| crystal | symmetry | method | static relative permittivity | measured |
|---|---|---|---|---|
| rock-salt RbI | Fm-3m | r²SCANh | 4.8 | static permittivity 4.81 (NaCl type) |
| paratellurite (TeO2) | - | r²SCAN+D3 | 21.6 | static permittivity 23.4 (single crystal, 298 K) |
| rock-salt CsF | Fm-3m | revPBE | 15.2 | static permittivity 8.08 (293 K) |
| alpha-NbO2 | - | RPBE | 34.9 | static permittivity 17.5 (low-temperature tetragonal, along c, 298 K, IR reflectance oscillator fit) |